Simulation summary

[LDA] double perovskite Ba₂ScNbO₆ (remark: doubtful: it includes the strain energy of another functional's geometry): formation energy = -3.51 eV/atom
[HISS] V₃Zn₆Al₂Ga (#12), at 8 GPa: computed band gap = 0.00 eV
[AM05] Hg₄SSe₂Te (#160): formation energy = -0.18 eV/atom
[N12] Ge₂Sn₄Se₅Te (#156), -1.5% biaxial strain in the (11-20) plane: energy relative to the unstrained cell = 2.948 meV/atom, mean in-plane stress, positive in tension = -1.075 GPa
[PET-OMat-S (machine-learned potential)] BaCrNiAs2 (I-4m2), +3.6% biaxial strain in the (100) plane: volume = 22.0 Å³/atom
[LDA] CaAgSeCl (R-3m): volume = 22.6 Å³/atom
[PET-OMat-S (machine-learned potential)] MoSi (#221): formation energy = -0.10 eV/atom
[GGA-PBEsol] BeCuAgSnTe₄ (#82): elastic constant C44 = 28.24 GPa, highest zone-centre vibration of the computed cell = 439.8 cm⁻¹, energy of mixing from BeCu2SnTe4 and BeAg2SnTe4 in the I-4 structure = 1.721 meV/atom, Poisson's ratio (Hill average) = 0.320, longitudinal speed of sound in a polycrystal = 3.658 km/s, transverse speed of sound in a polycrystal = 1.884 km/s
[PET-OMat-S+D3(BJ) (machine-learned potential)] nickel dioxide (#186), +1.5% biaxial strain in the (0001) plane (remark: without LO-TO splitting): highest zone-center phonon = 638 cm-1
[optB88-vdW] Rb₂PdAs₂ (#63): computed band gap = 0.75 eV
[r2SCAN+rVV10] FeCo3Ni2Zn2N2 (Fmmm): density of states within about 0.4 eV of the Fermi level = 0.421 states/eV per atom, spin polarisation near the Fermi level = -47.50 %, largest spin moment on one atom = 2.432 μB
[HSE] GaAl3P3Sb (Amm2): computed band gap = 0.90 eV
[r²SCAN] CrVO4-type gallium phosphate: volume = 10.3 Å³/atom [expt.: GaPO4 (P3121): volume = 12.74 Å³/atom (293 K, diffraction)]
[LDA] rock-salt scandium nitride (#225), +3% uniaxial strain along [111]: computed band gap = 0.00 eV [expt.: unstrained ScN (Fm-3m): band gap = 0.9 eV]
[HSE] TiCu₂ (#191): volume = 13.2 Å³/atom
[GGA-PBEsol] Ti₂GaB₃ (#44): density of states within about 0.4 eV of the Fermi level = 0.183 states/eV per atom, shear modulus (Hill average) = 156.1 GPa, Young's modulus (Hill average) = 372.3 GPa, highest zone-centre vibration of the computed cell = 840.3 cm⁻¹, Poisson's ratio (Hill average) = 0.192, longitudinal speed of sound in a polycrystal = 8.739 km/s
[LDA] ZnGa₂SnN₄ (#121): electron effective mass = 0.10 m_e
[GGA-PBEsol] Mg₂CoZn₂Cd (#12): longitudinal speed of sound in a polycrystal = 4.945 km/s, transverse speed of sound in a polycrystal = 2.793 km/s, elastic Debye temperature = 366.6 K
[GGA-PBEsol] Mg₄Zn₂GeO₈ (#139): bulk modulus = 150 GPa
[HSE] NbCu₂ (#139): lowest optical phonon at the zone centre (negative if imaginary) = 151.8 cm⁻¹
[SevenNet-0 (machine-learned potential)] YCu₄Zn₂ (#139), +2.25% biaxial strain in the (001) plane: volume = 15.5 Å³/atom
[GGA-PBEsol] zinc hexafluorostannate (#225): volume = 15.9 Å³/atom [expt.: ZnSnF6 (R-3): volume = 13.55 Å³/atom (diffraction)]
[AM05] PdPtAgGa (I4/mmm): volume = 15.0 Å³/atom
[r2SCAN+D3(BJ)] sulfuric acid (#15), at 3 GPa (remark: without LO-TO splitting): highest zone-center phonon = 3073 cm-1